Q: What does DFT-PBEsol give for PtCu4Al2 (No. 160) (uniaxially strained by -1.6% along [0001])?
A: The mean transverse normal strain is 0.486 %.

Q: What does DFT-PBEsol give for ordered CsPbCl1.5Br1.5 (No. 25)?
A: The mean atomic volume is 38 Å3/atom.

Q: What does B3LYP give for ordered Sc0.5Al0.5NO4 (No. 5)?
A: The theoretical minimum vertical band gap is 6.147 eV.

Task: estimate the LAK result for HfSnS4 (No. 65) (remark: doubtful: so small a gap may close between the k-points).
Answer: theoretical band gap 0.1 eV

Task: estimate the GFN1-xTB (tight binding) result for ordered Si0.5Sn0.5 (No. 221).
Answer: G_Hill 26.64 GPa, E_Hill 75.70 GPa, energy relative to the P3m1 phase -111.6 meV/atom and Poisson's ratio (Hill) 0.421

Q: What does DFT-PBEsol give for ZrNbF6 (No. 225)?
A: The lattice constant a is 8.240 Å, the mass per unit volume is 3.540 g/cc, the average distance from each atom to its closest neighbor is 2.058 Å, the minimum first-shell distance around Zr is 2.057 Å and the largest Zr–ligand distance in the first coordination shell is 2.057 Å.

Q: What does optB86b-vdW give for WS2 (No. 194) (+1.2% (0001) biaxial strain)?
A: The mean atomic volume is 18 Å3/atom.
As measured, unstrained WS2 (P63/mmc) has a volume of 17.68 Å³/atom (diffraction).

Task: estimate the DFT-PBEsol result for WMo2S6 (No. 156) (+2% strain along [11-20], no Poisson relaxation).
Answer: directionally averaged hole effective mass (harmonic mean) 0.630 mₑ

Q: What does LAK give for Al2InN3 (No. 71)?
A: The theoretical minimum vertical band gap is 3.654 eV.

Q: What does PET-OMat-S (machine-learned potential) give for EuPd2As2 (No. 123) (remark: without LO-TO splitting)?
A: The highest-frequency Γ mode without LO–TO splitting is 208 cm^-1.

Q: What does rev-vdW-DF2 give for Al2B4N5Sb (No. 38)?
A: The mass per unit volume is 3.175 g/cc, the average distance from each atom to its closest neighbor is 1.603 Å, the lattice constant a is 5.392 Å, the b-axis lattice constant is 2.620 Å, the unit-cell parameter c is 21.40 Å and the average distance from the Sb site to its first coordination shell is 2.383 Å.

Q: What does HSE06@PBE give for BaPbHf2O6 (No. 123) (-1.6% (001) biaxial strain)?
A: The theoretical minimum vertical band gap is 4.847 eV.